DFT results

- AlAs3Ga4Sb2 in Cm, #8: r²SCAN volume 25.2 Å³ per atom
- NbPtS4Se2Ta in Cm, #8: DFT-LDA volume 18.8 Å³ per atom
- Ca5MgS6 (calcium magnesium sulfide) in C2/m, #12: GGA-PBEsol volume 21.6 Å³ per atom
- Al2In3N3P2 in Cm, #8: PET-MAD-S 1.6 (machine-learned potential) volume 16.7 Å³ per atom
- CsO3Br in R3m: r2SCAN+D4 volume 19.8 Å³ per atom
- Cd4SSe4Zn in I-4, #82: GGA-PBEsol volume 26.3 Å³ per atom
- SrPdGa2Si (strontium palladium gallium silicide) in C2, #5: PET-OMat-S (machine-learned potential) volume 20.0 Å³ per atom
- Co-Pd-Ni compound CoPdNi2 in P4/mmm, #123: GGA-PBEsol volume 11.5 Å³ per atom
- Nb-Co-Al compound Nb3Co8Al in Pmmm, #47: r²SCAN (remark: doubtful) volume 12.2 Å³ per atom
- K2CdSnS4 in C2: HSE volume 29.3 Å³ per atom
- O4SiTi in Pmmm, #47: GGA-PBEsol volume 9.2 Å³ per atom
- SnPb2Cd2S5 (tin lead cadmium sulfide) in Cm, #8: GGA-PBEsol volume 23.0 Å³ per atom
- RuRh3 in P63/mmc: GGA-PBEsol volume 13.5 Å³ per atom
- InAl2Ga3Te3Se3 in Cm: rev-vdW-DF2 volume 28.9 Å³ per atom
- baddeleyite-type NOTa: HSE volume 10.6 Å³ per atom [experiment: volume 10.76 Å³/atom (diffraction)]
- SrCd2As2 in P-3m1: r²SCAN volume 25.9 Å³ per atom